First-principles data

LiNbSeO6 (space group R3) by TASK → me* 0.66 m0
AuPd₂Sc₃ (space group P4/mmm) by r2SCAN+rVV10 → atomic volume 18.2 Å^3/atom
TaTi₅ (space group Cmmm) by DFT (PBEsol) (remark: without LO-TO splitting) → highest Γ-point phonon frequency 229 cm^-1
CaO₄W (space group I4₁/a) by DFT (PBEsol) (remark: without LO-TO splitting) → highest Γ-point phonon frequency 906 cm^-1; vs experiment: highest zone-centre phonon 910 cm⁻¹ (spontaneous Raman)